DFT results

r²SCAN-L run on VCl3 in R-3, no. 148 finished: net magnetic moment = 0.5 μB/atom
r²SCANh run on alpha-SnSe finished: static dielectric constant = 23; vs observed: static permittivity = 45 (orthorhombic, distorted NaCl)
r²SCAN0 run on CaZn2N2 in P-3m1, no. 164, geometry: r2SCAN finished: theoretical least direct gap = 2.83 eV; vs observed: band gap = 1.98 eV (trigonal, isostructural to CaMg2N2, ceramic, 10 K, photoluminescence)
r²SCAN0 run on rock-salt KI finished: electronic permittivity = 2.64; vs observed: electronic permittivity = 2.69 (NaCl structure, square of refractive index)
DFT-r2SCAN run on zinc-blende ZnS in F-43m, no. 216 (remark: of the electrons alone, at long wavelengths) finished: refractive index = 2.33, birefringence = 0.000; vs observed: refractive index = 2.37 (sphalerite, at 589 nm); ZnS (wurtzite, P63mc): size of the birefringence = 0.004 (single crystal, at 1400 nm)
DFT-PBEsol run on cubic Ag2MoO4 (remark: of the electrons alone, at long wavelengths) finished: refractive index = 2.38, birefringence = 0.000
r²SCAN0 run on L12 TaRh3 finished: lattice constant a = 3.835 Å; vs observed: a = 3.86 Å (L1_2)
revPBE+D3 run on BaDy2CuO5 in Pnma, no. 62 finished: electronic permittivity = 6.41
r²SCAN0 run on natrotantite (Na2Ta4O11) finished: theoretical band gap = 6.2 eV; vs observed: band gap = 4.3 eV (powder)
RPBE run on Sr2SnSe5 in P21212 finished: formation energy = -1.1 eV/atom
r²SCAN+D4 run on MnPt in P4/mmm finished: lattice constant a = 2.825 Å, lattice constant c = 3.651 Å; vs observed: a = 2.827, c = 3.669 Å (diffraction)
optB86b-vdW run on CrCl2 in Pnnm, no. 58 (remark: in its own antiferromagnetic order) finished: net magnetic moment = 0.0 μB/atom